compound	space group	system	method	remark	result	experimental value
ordered CdS0.25Se0.75	P3m1, No. 156	neutral missing sulfur atom (site 2 of 2), 48-atom supercell, elemental reference states	r²SCAN	-	formation enthalpy 3.2 eV	-
ordered Ta0.2Nb0.8Mo	P4/mmm, No. 123	-	SevenNet-l3i5 (machine-learned potential)	-	polycrystalline shear modulus in the Voigt-Reuss-Hill approximation 44.10 GPa; VRH Young's modulus 124.1 GPa; single-crystal elastic constant C11 286.5 GPa; single-crystal elastic constant C12 189.8 GPa; single-crystal elastic constant C13 189.9 GPa; single-crystal elastic constant C33 286.9 GPa	-
Hf2Zr2TaS10	P-3m1, No. 164	neutral missing sulfur atom (site 1 of 5), calculated in a cell of 45 atoms	optB88-vdW	-	electronic density of states near the Fermi level (within about 0.4 eV) 0.341 states/eV per atom	-
Ti6Ga2O	Fm-3m, No. 225	-	MACE-MPA-0 (machine-learned potential)	-	atomic volume 15 Å3/atom	-
Ga5As3Te3	Pmm2, No. 25	cadmium incorporated on the gallium sublattice (next to 3 As and 1 Te), 1/15 substitution	HSE12s	-	electronic density of states near the Fermi level (within about 0.4 eV) 0.091 states/eV per atom	-
AgCuHgSnTe4	I-4, No. 82	neutral missing mercury atom, calculated in a cell of 32 atoms	r²SCAN	-	average outward displacement of the defect's nearest neighbors -0.225 Å; largest displacement magnitude among host-lattice atoms 0.241 Å	-
Sc2Cu2Sn	P4/mbm	(100) surface, 10.6 Å film	HSE	-	calculated band gap 0.0 eV	-
UNi4Sn	F-43m, No. 216	neutral missing tin atom, calculated in a cell of 24 atoms	GGA-PBEsol	-	electronic density of states near the Fermi level (within about 0.4 eV) 1.643 states/eV per atom; spin polarisation in the vicinity of the Fermi level 9.16 %; largest on-site spin moment 0.178 Bohr magnetons	-
Cs2MnF2Cl4(100)	I4/mmm, No. 139	slab thickness = 3.4 Å	HISS	-	calculated band gap 2.7 eV	-
Zr4PtIn2Ga	I4/mmm	-	SevenNet-l3i5 (machine-learned potential)	doubtful: it relaxed to a cell whose proportions differ from the given one's by over 8%	bulk modulus K 113 GPa	-
Ba3Ge4	Immm	(010) surface, 10.0 Å film	r²SCAN	-	mean nearest-neighbor separation 2.889 Å; slab thickness d between the centres of the outermost atoms 8.237 Å; closest atom–atom distance 2.395 Å	-
Pt4Ni	I4/m	-	GGA-PBEsol	-	a-axis lattice constant 6.074 Å; unit cell dimension c 3.853 Å	-
YMnPdSi2	-	(100) surface slab, roughly 8 Å in thickness, outermost Mn sites occupied by Re	GGA-PBEsol	-	electronic density of states near the Fermi level (within about 0.2 eV) 0.700 states/eV per atom; spin polarisation in the vicinity of the Fermi level -37.32 %; largest on-site spin moment 1.055 Bohr magnetons	-
Ag5Cu4	P31m	-	HSE	doubtful: it includes the strain energy of another functional's geometry	E_f 0.1 eV atom⁻¹	-
VW2MoSi8	P4/mmm, No. 123	neutral silicon antisite on the molybdenum site, 48-atom supercell, elemental reference states	MACE-MPA-0 (machine-learned potential)	-	formation enthalpy 4.8 eV	-
Mg6ZnAl	P-6m2	neutral Zn vacancy, 48-atom cell, from the pure elements	MACE-MPA-0 (machine-learned potential)	-	formation enthalpy 0.9 eV	-
Pb3O4	Pbam	Te substituting for Pb (site 1 of 2), 16.7% Te	r²SCAN	-	calculated largest gap near EF 0.650 eV; calculated energy gap between occupied and unoccupied states 0.650 eV	undoped Pb3O4 (red lead, P42/mbc): band gap 2.14 eV
CaMn4Ge6	I-42m, No. 121	-	r²SCAN	doubtful	atomic volume 17 Å3/atom	-
PbTe(11-20)	P63/mmc, No. 194	slab thickness = 13.5 Å	GGA-PBEsol	-	electron affinity χ 4.0 eV	PbTe (Fm-3m): electron affinity 4.6 eV (photoemission)
Mg3Zr4(0001)	P63/m, No. 176	slab thickness = 5.0 Å	r²SCAN	-	surface energy γ 1.2 J m⁻²	-
Ba2Ag3GaAl4	C222, No. 21	lanthanum incorporated on the barium sublattice, 1/6 substitution	GGA-PBEsol	-	electronic density of states near the Fermi level (within about 0.4 eV) 0.557 states/eV per atom	-
RhNi3Al4(110)	P4/mmm, No. 123	slab thickness = 8.2 Å	HSE	-	calculated band gap 0.0 eV	-
La2PtPd	-	(11-20) surface slab, roughly 8 Å in thickness, a {110} face of the cubic parent, outermost lanthanum substituted with gadolinium	HSEsol	-	largest on-site spin moment 6.982 Bohr magnetons	-
Lu2SbPO8	P-42m, No. 111	-	r²SCAN+rVV10	-	E_f -2.9 eV atom⁻¹	-